First-principles data

Formula, Symmetry, Case, Theory, V/N [Å³/atom], measured
LaCu₂, "P6/mmm, no. 191", at 5 GPa, r²SCAN, 19, LaCu2 (P6/mmm) at ambient pressure: volume 20.76 Å³/atom (diffraction)
CSi₃, "P4̄m2, no. 115", -, GGA-PBEsol, 15, -
D022 TiAl₃, "I4/mmm, no. 139", -, GGA-PBEsol, 16, -
hcp Cd, -, at 1 GPa, WC, 20, Cd (P63/mmc) at ambient pressure: volume 21.59 Å³/atom (diffraction)
marcasite FeS₂, "Pnnm, no. 58", +1.5% uniaxial strain along [001], GGA-PBEsol, 13, unstrained FeS2 (Pnnm): volume 13.61 Å³/atom (diffraction)
B3N2P, I-4m2, +2% biaxial strain in the (100) plane, GGA-PBEsol, 8, -
CdI2-type PdTe₂, -, -, WC, 25, "volume 23.90 Å³/atom (113 K, diffraction)"
NbPt, "P6₃/mmc, no. 194", -, PW91, 19, -
L12 LuAl₃, -, -, GGA-PBEsol, 18, -
Ga₂AlNP₂, "Imm2, no. 44", -, r²SCAN, 17, -
ZrO2, P42/nmc, at 2.5 GPa, GGA-PBEsol, 11, ZrO2 (P42/nmc) at ambient pressure: volume 11.13 Å³/atom (diffraction)
PtCu₂Al, "Fm3̄m, no. 225", -, WC, 13, -
2H-SiC, P63mc, at 2 GPa, GGA-PBE, 10, SiC (P63mc) at ambient pressure: volume 10.34 Å³/atom (diffraction)
parascandolaite (KMgF₃), -, -, PBE+D4, 13, volume 12.70 Å³/atom (diffraction)
face-centered cubic Ir, -, +1.5% biaxial strain in the (001) plane, r²SCAN, 14, unstrained Ir (Fm-3m): volume 14.15 Å³/atom (diffraction)
Ag, Fm-3m, at 4.5 GPa, SCC-DFTB (tight binding), 19, Ag (Fm-3m) at ambient pressure: volume 17.06 Å³/atom (diffraction)
Cs₂TiCl₆, "Fm3̄m, no. 225", -0.8% biaxial strain in the (001) plane, r²SCAN, 30, unstrained Cs2TiCl6 (Fm-3m): volume 29.64 Å³/atom (diffraction)
W, "P6/mmm, no. 191", -, r²SCAN, 16, "W (Im-3m): volume 15.85 Å³/atom (298 K, diffraction)"
dolomite CaMgC2O6, R-3, at 8 GPa, GGA-PBEsol, 10, CaMgC2O6 (R-3) at ambient pressure: volume 10.67 Å³/atom (diffraction)
Nb, Im-3m, -2% uniaxial strain along [110], EAM (force field), 18, unstrained Nb (Im-3m): volume 17.98 Å³/atom (diffraction)
Cd₃STe₂, "I4̄m2, no. 119", -, PET-MAD-S 1.6+D3(BJ) (machine-learned potential), 31, -
AlB2-type ScB₂, "P6/mmm, no. 191", -, GGA-PBEsol, 10, volume 10.08 Å³/atom (diffraction)
RbLuSe₂, "R3̄m, no. 166", -, GGA-PBEsol, 29, "volume 29.06 Å³/atom (153 K, diffraction)"
Ta3Sn, Pm-3n, -, PET-OMAD-S (machine-learned potential), 18, volume 18.36 Å³/atom (diffraction)
CoAuAl2, Fm-3m, -, GGA-PBE, 14, -
NaCl-type CdTe, -, -, revTPSS, 28, CdTe (F-43m): volume 34.01 Å³/atom (diffraction)
cubic BAs, "F4̄3m, no. 216", -, GGA-PBE, 14, volume 13.63 Å³/atom (diffraction)
rhombohedral KNbO3, R3m, +1% uniaxial strain along [0001], PET-OMAD-S (machine-learned potential), 13, unstrained KNbO3 (P4mm): volume 12.98 Å³/atom (diffraction)
V, Im-3m, at 4 GPa, MEAM (force field), 14, "V (Im-3m) at ambient pressure: volume 13.85 Å³/atom (300 K, diffraction)"
B3 BeS, -, at 9 GPa, revPBE, 14, -
ZnTeO4, P2/c, -, MACE-MPA-0 (machine-learned potential), 12, -
rock-salt ScS, Fm-3m, at 2 GPa, MACE-MPA-0 (machine-learned potential), 17, ScS (Fm-3m) at ambient pressure: volume 17.23 Å³/atom (diffraction)